Computed values

Compound & Space group & System & Functional & Remark & Mean atomic volume [Å^3/atom] & experiment \\
\hline
orthorhombic GeSi$_{2}$ & Imm2 & - & PBEsol & - & 20.8 & - \\
tetragonal Mg$_{4}$GaSn intermetallic & P4/mmm & - & PBEsol & - & 23.9 & - \\
InGaZnO4 & R3m & -1% uniaxial strain along [0001] & r²SCAN & - & 11.6 & - \\
orthorhombic TiTa$_{2}$W intermetallic & Immm & - & PET-OMAD-S (machine-learned potential) & - & 16.8 & - \\
SrCaO4 & C2 & +3% biaxial strain in the (001) plane & r²SCAN & - & 14.4 & - \\
MgBi4O8 & P-1 & -1% biaxial strain in the (001) plane & HISS & - & 14.8 & - \\
tetragonal In$_{4}$NP$_{2}$As & P$\bar{4}$m2 & - & PET-OMat-S (machine-learned potential) & - & 24.1 & - \\
orthorhombic GaAl$_{2}$BP$_{4}$ & Pmm2 & - & PET-OMat-S (machine-learned potential) & - & 18.3 & - \\
rhombohedral KBr$_{2}$Cl & R$\bar{3}$m & - & PBEsol & - & 44.9 & - \\
orthorhombic ordered PbSe$_{0.5}$Te$_{0.5}$ & Pmm2 & - & LDA & - & 30.0 & - \\
cubic inverse perovskite Sr$_{3}$GeO & - & - & HSE06 & - & 25.7 & Sr3GeO (Pnma): volume = 25.73 Å³/atom (diffraction) \\
tetragonal lanthanum nickel zinc boride (La$_{2}$NiZnB) & P4/mmm & - & HSE06 & - & 22.5 & - \\
tetragonal Fr$_{2}$WOCl$_{5}$ & I4mm & +2% biaxial strain in the (001) plane & PET-MAD-S 1.6 (machine-learned potential) & - & 30.3 & - \\
orthorhombic magnesium copper zinc oxide (MgCuZn$_{2}$O$_{4}$) & Pmm2 & - & rVV10 & - & 13.1 & - \\
tetragonal Cs$_{2}$MoOF$_{5}$ & I4mm & -1.2% biaxial strain in the (001) plane & PBEsol0 & - & 20.6 & - \\
orthorhombic W$_{2}$MoAl intermetallic & Ama2 & - & AM05 & - & 15.1 & - \\
orthorhombic Al$_{2}$NP & Pmc2$_{1}$ & at 8 GPa & r²SCAN & - & 13.9 & - \\
trigonal hafnium platinum sulfide (HfPtS$_{4}$) & P$\bar{3}$m1 & +2% biaxial strain in the (0001) plane & optB88-vdW & - & 21.3 & - \\
orthorhombic Sc$_{2}$CdGa intermetallic & Immm & - & PBEsol & - & 19.6 & - \\
HfTiSi & P4/nmm & +1.6% uniaxial strain along [110] & HISS & - & 17.2 & - \\
AlB2N3 & I-4m2 & +2.25% biaxial strain in the (110) plane & SevenNet-0 (machine-learned potential) & - & 7.5 & - \\
orthorhombic CuAl$_{2}$ intermetallic & Cmmm & - & HSE12s & - & 14.8 & CuAl2 (I4/mcm): volume = 14.96 Å³/atom (diffraction) \\
PdNiAuIn & P-1 & - & r²SCAN & - & 15.5 & - \\
monoclinic Nb$_{9}$Fe$_{2}$Ru intermetallic & C2/m & - & r²SCAN & - & 16.2 & - \\
CuNO3 & R-3c & - & SevenNet-l3i5 (machine-learned potential) & - & 10.5 & - \\
hexagonal iridium telluride (Ir$_{2}$Te) & P6$_{3}$/mmc & - & MACE-MPA-0 (machine-learned potential) & doubtful: it relaxed to a cell whose proportions differ from the given one's by over 8% & 18.8 & - \\
Mg4Si3GeN8 & P1 & -1.2% uniaxial strain along [010] & PET-OMAD-S+D3(BJ) (machine-learned potential) & - & 10.7 & - \\
tetragonal sodium gallium oxide (NaGaO$_{2}$) & I$\bar{4}$2d & - & PBEsol & - & 13.0 & NaGaO2 (Pna21): volume = 13.12 Å³/atom (diffraction) \\
tetragonal CaIrAl$_{3}$ intermetallic & I4mm & - & PET-OMat-S (machine-learned potential) & - & 19.9 & - \\
hexagonal InGaO$_{3}$ & P6$_{3}$/mmc & +0.8% biaxial strain in the (11-20) plane & r²SCAN & - & 11.7 & unstrained InGaO3 (P63/mmc): volume = 11.42 Å³/atom (diffraction) \\
MnAl2 & P4/mmm & - & HSE06 & doubtful & 17.9 & - \\
NbMo2Ru9 & P-3m1 & - & r²SCAN & - & 14.2 & - \\